Simulation summary

Formula; Symmetry; System; experiment; Theory; Remark; Result
Sr2CaAg3 (11-20); P-3m1, #164; film 8.0 angstroms in thickness; -; HSE06; doubtful: it includes the strain energy of another functional's geometry; surface energy 0.51 J/m^2
Mn3Co; Fm-3m, #225; -; -; PET-OMat-S (machine-learned potential); -; "longitudinal wave speed c_L in a polycrystal 4.837 km/s; polycrystalline transverse sound velocity 2.804 km/s; θ_D^el 406.0 K"
Ru3Ir2Co5; P3m1, #156; -; -; optPBE-vdW; -; "DOS near E_F (about ±0.4 eV) 1.105 states/eV per atom; spin polarization near E_F -10.62 %; maximum site-projected spin moment 1.639 μ_B"
Co2FeAl; Fm-3m; -; CoFe0.5Al0.5 (Pm-3m): ordered moment = 2.68 μB (film, 10 nm, for Fe, 300 K, XMCD sum rules); r²SCAN; -; "DOS near E_F (about ±0.4 eV) 0.378 states/eV per atom; spin polarization near E_F -2.93 %; maximum site-projected spin moment 2.947 μ_B"
LaPt3B; P4mm, #99; gold dopant on a platinum site (AuPt) (9-fold site), with 5.56% gold; -; r²SCAN; -; "a-axis length 4.047 Å; c-axis length 5.148 Å; mean dopant–nearest-neighbour distance 2.236 Å; atomic volume change ΔΩ/Ω_0 0.540 %"
Fe3PtNi4; R-3m, #166; neutral iron-site vacancy (VFe), 32 atoms/cell; -; PBEsol; -; "DOS near E_F (about ±0.4 eV) 1.065 states/eV per atom; spin polarization near E_F -51.39 %; total spin moment m_s of the cell 41.16 μ_B; maximum site-projected spin moment 2.756 μ_B"
Ba4N2HBr (11-20); R-3m, #166; film 4.0 angstroms in thickness; -; TM; -; valence band maximum below the vacuum level 2.19 eV
Hf5In3 (110); P4/mmm, #123; film 10.9 angstroms in thickness; -; PBEsol; -; E_vac − E_F 4.02 eV
ZrAuIn; -; film with its surfaces parallel to the (10-10) planes, roughly 12 angstroms thick, using the ordered phase's crystallographic axes; -; PBEsol; -; "a-axis length 4.066 Å; length of lattice vector b 7.181 Å; average nearest-neighbour interatomic distance 2.767 Å; distance between the outermost atomic planes 10.64 Å"
Ta8V; I4/mmm, #139; -; -; r2SCAN+SOC; -; DOS near E_F (about ±0.2 eV) 1.381 states/eV per atom
RhPt2B; Pmmn; neutral Pt-on-Rh antisite, 32-atom cell, from the pure elements; -; PET-MAD-S 1.6 (machine-learned potential); -; defect formation energy 0.05 eV
BaCF; C2/m; -; -; HISS; -; calculated direct band gap 5.400 eV
HfTi2Ga2; P4/mbm; (100) surface, 7.2 Å film; -; PBEsol; -; calculated energy band gap 0.00 eV
Pd3Pt3Pb14; R3m, #160; -; -; PET-OMAD-S (machine-learned potential); -; volume 24.7 Å3/atom
MgCdHf2Ti2O10; Cm, #8; -; -; MACE-MPA-0 (machine-learned potential); -; "Hill shear modulus 56.20 GPa; VRH Young's modulus 148.6 GPa; highest Γ-point phonon frequency of the simulation cell 725.8 cm⁻¹; ΔE_mix vs. Cmc21 MgHfTiO5 and Cmc21 CdHfTiO5 3.367 meV/atom; ν_VRH 0.322; longitudinal wave speed c_L in a polycrystal 6.037 km/s"
Hf3Zr2SSe9; P3m1, #156; chlorine dopant on a selenium site (ClSe) (site 1 of 9), 1/36 substitution; -; r2SCAN+D3(BJ); -; substitution energy E_sub -0.64 eV
6H-ZnS; P63mc, #186; silicon dopant on a sulfur site (SiS) (site 1 of 3), 1/24 substitution; -; r²SCAN; doubtful: the moment doesn't fit the electron count, so bands are partly filled on this k-mesh; "total spin moment m_s of the cell 0.875 μ_B; maximum site-projected spin moment 0.229 μ_B"
Hf5MoN6; P-62m; (10-10) surface, 13.8 Å film; -; rev-vdW-DF2; doubtful: it includes the strain energy of another functional's geometry; surface energy 2.87 J/m^2
Co2Pt2Cu; Imm2; (010) surface, 3.6 Å film; -; HSE06; -; calculated energy band gap 0.00 eV
BiSbSeTe2; -; bromine dopant on a tellurium site (BrTe) (next to 3 Bi) in a sheet, with 12.5% bromine; -; r²SCAN; doubtful: the moment doesn't fit the electron count, so bands are partly filled on this k-mesh; "total spin moment m_s of the cell 0.556 μ_B; maximum site-projected spin moment 0.041 μ_B"
In4Al3P6Sb; P1; Se substituting for P (site 1 of 6), 1 in 12; -; HSE06; -; "calculated largest gap near E_F 1.578 eV; calculated gap between the highest occupied and lowest unoccupied levels 0.000 eV"
TiNb2Ga2; -; film with its surfaces parallel to the (100) planes, roughly 14 angstroms thick, using the ordered phase's crystallographic axes; -; PBEsol; -; "a-axis length 3.491 Å; length of lattice vector b 6.824 Å; average nearest-neighbour interatomic distance 2.577 Å; distance between the outermost atomic planes 12.37 Å"
Zr6In2N; Fm-3m; (111) surface, 10.3 Å film; -; PBEsol; -; E_vac − E_F 4.13 eV
Sc3Rh2Al; P4/mmm, #123; -; -; PET-OMAD-S (machine-learned potential); without LO-TO splitting; highest phonon wavenumber at q = 0 (without LO–TO splitting) 303 cm⁻¹
CaZnAs (010); C2/m, #12; film 6.3 angstroms in thickness; -; HSE06; -; calculated energy band gap 0.58 eV
AgInSe2O8; C2/m, #12; -; -; r²SCAN; -; bulk modulus B 41 GPa
LiAgSO4; I-4, #82; mercury dopant on a silver site (HgAg), 1/5 substitution; -; DD-r2SCANH; doubtful; calculated largest gap near E_F 3.392 eV
HfZrN2; P-6m2, #187; neutral nitrogen-site vacancy (VN), 48 atoms/cell; -; r²SCAN; -; "avg. 1NN radial relaxation around the defect (+ outward, − inward) 0.036 Å; maximum host-atom displacement 0.085 Å"
AgCu2PS4; Pmn21, #31; -; -; HSE06; -; "calculated largest gap near E_F 2.481 eV; calculated gap between the highest occupied and lowest unoccupied levels 2.481 eV"
Pt4Pd3Sb (100); I4/mmm, #139; film 7.9 angstroms in thickness; -; PET-OMat-S (machine-learned potential); -; surface energy 1.40 J/m^2
Cs2Ga2As2O; C2/m, #12; -; -; r²SCAN; -; electron effective mass 0.30 m_0
Co2NiCu3; P3m1, #156; -; -; HSE06; -; calculated energy band gap 0.00 eV